Computed values

C16H12O5S (P-1)
functional: HSE06
theoretical energy gap: 3.53 eV

EuH2P2O7 (C2/c)
functional: HSE06
theoretical energy gap: 2.97 eV

Cs6RaCl8 (Fm-3m)
functional: HSE06
theoretical energy gap: 6.22 eV

B4CO4 (I-4)
functional: HSE06
theoretical energy gap: 7.04 eV

RbAg(HF2)2 (I222)
functional: HSE06
theoretical energy gap: 4.72 eV

In2Hf5 (C2/m)
functional: r2SCAN
theoretical energy gap: 0.00 eV

AlIr4MgSc2 (P4/mmm)
functional: r2SCAN
theoretical energy gap: 0.00 eV

CdK2GeBr6 (R3)
functional: HSE06
theoretical energy gap: 2.46 eV

CoY3O6 (Cmc21)
functional: HSE06
theoretical energy gap: 3.30 eV

ZnMg2Sr3 (P4/mmm)
functional: r2SCAN
theoretical energy gap: 0.00 eV

GaMnSm3S7 (P63)
functional: HSE06
remark: 4f levels left out
theoretical energy gap: 2.81 eV

PtIr6Rh (P4/mmm)
functional: r2SCAN
theoretical energy gap: 0.00 eV

UCe2P3 (P-3m1)
functional: HSE06
theoretical energy gap: 0.00 eV

ThPoS (Pnma)
functional: HSE06
theoretical energy gap: 0.63 eV

Bi2GaMg4 (P1)
functional: HSE06
theoretical energy gap: 0.00 eV

RbK2GdP2O8 (P-3m1)
functional: r2SCAN
theoretical energy gap: 4.57 eV

CuBiO2 (Immm)
functional: HSE06
theoretical energy gap: 1.64 eV

AgSe2Cl (P21/c)
functional: HSE06
theoretical energy gap: 2.33 eV

W2Y4Si3C3 (C2/c)
functional: HSE06
theoretical energy gap: 0.00 eV

CsKCN2 (Cm)
functional: HSE06
theoretical energy gap: 3.97 eV

Ta2Se (P4/nmm)
functional: HSE06
theoretical energy gap: 0.00 eV
expt.: band gap 0 eV (a metal, no gap)

MoPb2KF8 (P2/m)
functional: HSE06
theoretical energy gap: 3.50 eV

AuIr2Si4 (R-3m)
functional: r2SCAN
theoretical energy gap: 0.00 eV

SnPO4 (C2/m)
functional: HSE06
theoretical energy gap: 4.56 eV

W2RhPt (Cmmm)
functional: r2SCAN
theoretical energy gap: 0.00 eV

SrMg5Ir2 (Immm)
functional: r2SCAN
theoretical energy gap: 0.00 eV

Zn2Li3SbO6 (C2/m)
functional: HSE06
theoretical energy gap: 4.55 eV

GdYS3 (Pnma)
functional: HSE06
theoretical energy gap: 1.56 eV

ZnCaO2 (Pnma)
functional: HSE06
theoretical energy gap: 3.76 eV

Ti2ZrPb3O9 (Pmm2)
functional: GW (G0W0 from r2SCAN)
theoretical energy gap: 3.73 eV

RbAuSe2 (Cmcm)
functional: HSE06
theoretical energy gap: 1.60 eV

ZnTi2Se4 (Fd-3m)
functional: HSE06
theoretical energy gap: 0.87 eV